Simulation summary

formula	space group	case	method	remark	calculated largest gap near E_F [eV]	calculated HOMO-LUMO gap [eV]	experiment
Y2Sc2GaN5	R-3m	-	TM	-	0.403	0.403	-
monoclinic CaPS₃	P2₁/c	-	TASK	-	4.268	4.268	-
monoclinic GeCu₂O₄	C2/c	B_{Ge}, 1 in 4	HSE06	-	2.625	0.000	-
Bi2CuO4	P4/ncc	-	AM05	not the ground state; doubtful: the moment doesn't fit the electron count, so bands are partly filled on this k-mesh	0.604	0.000	band gap 1.75 eV
orthorhombic ZnCu₂SiSe₄	Pmn2₁	B_{Si}, 1 in 4	r2SCAN	-	1.083	0.000	undoped ZnCu2SiSe4 (wurtz-stannite, Pmn21): band gap 2.2 eV (indirect, E parallel to c, extrapolated to 0 K)
Mg3Cd2ZnS6	P3m1	Al substituting for Zn, 1 in 4	HSE06	-	2.584	0.000	-
tetragonal TiSrO₃	I4/mcm	H_{O} (6-fold site), 1 in 24	MS0	doubtful: the moment doesn't fit the electron count, so bands are partly filled on this k-mesh	2.512	0.000	undoped TiSrO3 (perovskite, I4/mcm): band gap 3.22 eV (single crystal, 8 K, photoluminescence)
monoclinic Au₂K₃CsSb₂	Pm	-	B1WC	-	1.583	1.583	-